DFT results

We ran PET-OMat-S (machine-learned potential) on In3GaN4 (#6) and found that its mean atomic volume is 14.9 Å3/atom.
We ran DFT-PBEsol on rock salt AlN and found that its density is 4.102 g/cc, its mean NN distance is 2.024 Å, its unit-cell edge length a is 4.049 Å and its minimum Al–neighbor distance d_min is 2.024 Å. Experimentally, AlN (Fm-3m) has a = 4.045 Å (rock-salt (B1), X-ray powder diffraction). Experimentally, AlN (P63mc) has a density of 3.23 g/cm³ (typical polycrystalline ceramic).
When Li2TaNbO6 (#225) (pressurized to 5 GPa) is calculated with mBJ (remark: doubtful), the orientationally averaged effective hole mass (harmonic average) is 1.698 m_e.
We ran DFT-r2SCAN on RuCuAl2 (Cmme) (+1.2% uniaxial strain along [100]) and found that its largest Cu–ligand distance in the first coordination shell is 2.884 Å and its average transverse strain is -0.256 %.
We ran DFT-PBE on MnZnO2 (#156) ((0001) biaxial strain, ε_∥ = +3%, ε_⊥ = 0) and found that its DOS within ~0.2 eV of E_F is 0.095 states/eV per atom, its spin polarization P close to the Fermi level is 77.84 % and its maximum site-projected spin moment is 4.544 μB.
When GeSi2N4 (#6) is calculated with MACE-MPA-0 (machine-learned potential), the mean atomic volume is 11.2 Å3/atom.
We ran SevenNet-l3i5 (machine-learned potential) on ScTa2Fe (#123) and found that its elastic stiffness c44 is 24.82 GPa, its Poisson's ratio from the Hill-averaged bulk and shear moduli is 0.424, its aggregate compressional wave velocity V_P is 4.002 km s⁻¹, its aggregate shear-wave velocity V_S is 1.454 km s⁻¹ and its Θ_D (elastic) is 189.1 K.
We ran WC on Na3Cl2Br (Immm) and found that its bulk modulus K is 23 GPa.
When HfGe2TiO8 (#25) is calculated with optB88-vdW (remark: doubtful), the orientationally averaged effective hole mass (harmonic average) is 4.024 m_e.
When Ca2InVO6 (P21/c) is calculated with LAK (remark: doubtful: it includes the strain energy of another functional's geometry), the formation energy from the elements is -2.73 eV atom⁻¹.
When Na4SiCO6 (#5) is calculated with DFT-PBE, the CBM effective mass is 0.56 m_e.
We ran DFT-PBE on Mg3Zn2O5 (#12) (under biaxial strain of -0.8% in the (001) plane) and found that its largest Mg–ligand distance in the first coordination shell is 2.148 Å and its strain along the (001) plane normal is 0.629 %.
We ran DFT-r2SCAN on HfTi3NbN5 (#160) ((0001) biaxial strain, ε_∥ = +1%, ε_⊥ = 0) and found that its computed bandgap is 0.00 eV.
When corundum-type In2O3 (#167) (+2.25% uniaxial strain parallel to [11-20]) is calculated with PBE0@PBE, the computed minimum direct band gap is 3.276 eV. In experiments on unstrained In2O3 (cubic bixbyite, Ia-3), the band gap is 2.7 eV (single crystal, photoemission).
We ran PET-OMat-S (machine-learned potential) on GaAlPSb (#160) and found that its isotropic shear modulus μ (Hill approximation) is 33.44 GPa, its E_Hill is 84.18 GPa, its elastic stiffness c11 is 110.8 GPa, its elastic stiffness c12 is 35.04 GPa, its elastic stiffness c13 is 27.46 GPa and its elastic stiffness c33 is 121.7 GPa.
When Co2PtNi (#65) is calculated with DFT-PBEsol, the density is 13.11 g/cc, the mean NN distance is 2.526 Å, the unit-cell edge length a is 5.051 Å, the b-axis length is 7.230 Å, the c lattice constant is 2.578 Å and the mean distance d_avg of the 12 nearest atoms from the Pt site is 2.553 Å.
We ran MACE-MPA-0+D3(BJ) (machine-learned potential) on In3GaSe4 (#156) (-1% uniaxial strain parallel to [1-100]) and found that its mean atomic volume is 28.8 Å3/atom.
We ran rVV10 on hexagonal GeSb4Te7 (#164) (under biaxial strain of -2.4% in the (0001) plane) and found that its E_strain is 8.438 meV per atom and its average in-plane stress (tensile positive) is -1.742 GPa.
We ran rSCAN on OsMnO4 (#65) (remark: doubtful) and found that its DOS within ~0.2 eV of E_F is 0.371 states/eV per atom, its spin polarization P close to the Fermi level is 11.26 % and its maximum site-projected spin moment is 2.837 μB.
When Zr4TaNbMo2N8 (#42) (under biaxial strain of +2% in the (001) plane) is calculated with DFT-PBEsol, the unit-cell edge length a is 6.166 Å, the b-axis length is 11.21 Å, the c lattice constant is 10.33 Å, the density is 8.770 g/cc, the mean NN distance is 2.211 Å and the shortest Nb–neighbor distance in the first coordination shell is 2.203 Å.
We ran DFT-PBEsol on VIrSi2 (#26) (same cell size and shape as TiIrSi2) and found that its DOS within ~0.2 eV of E_F is 0.601 states/eV per atom.
We ran GW (G₀W₀@PBE) on InGaS2 (#187) and found that its computed bandgap is 1.89 eV.
When Ta4WVC6 (#156) is calculated with DFT-PBEsol, the DOS within ~0.4 eV of E_F is 0.382 states/eV per atom.
When V3PdCu3Mg (#99) (same cell size and shape as V3PdCu3Zn) is calculated with revPBE, the DOS within ~0.2 eV of E_F is 0.617 states/eV per atom.